Calculated properties

At the DFT-PBEsol level, AgHF2 in R-3m (remark: doubtful; without LO-TO splitting) shows an ω_max(Γ) of 1578 cm^-1.
According to DFT-PBEsol, SnSi7 in P-4m2, No. 115 (remark: without LO-TO splitting) has an ω_max(Γ) of 485 cm^-1.
According to DFT-PBEsol, BaMg2Sb2 in P-3m1 (remark: without LO-TO splitting) has an ω_max(Γ) of 237 cm^-1.
Measurements on CuI (F-43m) find a highest zone-centre phonon of 126 cm⁻¹ (300 K, inelastic neutron scattering). At the DFT-PBEsol level, gamma-CuI (remark: without LO-TO splitting) shows an ω_max(Γ) of 146 cm^-1.